DFT results

At the vdW-DF2, Reuss's bound, as under hydrostatic pressure level, rhombohedral Bi2Te3 [R-3m] shows a bulk elastic modulus of 19 GPa. Measurements on it find a bulk modulus of 28.1 GPa (powder, equation-of-state fit below 3.2 GPa).
According to PBE+U, HoCoO3 [Pnma] has an E_f of -2.55 eV/atom.
At the LAK level, ZrLi2F6 [P-31m] shows an E_f of -3.79 eV/atom.
According to DFT-r2SCAN, CeRh3 [Pm-3m] has an atomic volume of 16.4 Å³ per atom. Experimentally, it has a volume of 16.28 Å³/atom (diffraction).
At the DFT-HSE06 level, Th3Si2 [P4/mbm] shows an a-axis lattice constant of 7.849 Å and a cell length c of 4.188 Å. Experiment gives it a = 7.835, c = 4.154 Å (diffraction).
At the AM05 level, Al2ZnO4 spinel (remark: without LO-TO splitting) shows an ω_max(Γ) of 750 cm⁻¹. As measured, it has a highest zone-centre phonon of 758 cm⁻¹ (single crystal, Raman).
According to revTPSS, pyrite-type RuO2 has an E_f of -0.94 eV/atom. Experiment gives RuO2 (P42/mnm) a formation enthalpy of -313.5 kJ/mol, or -1.083 eV/atom (298.15 K, solid-electrolyte emf with measured heat capacities).
According to BLYP, GaHfPd2 [Fm-3m] has an E_f of -0.64 eV/atom.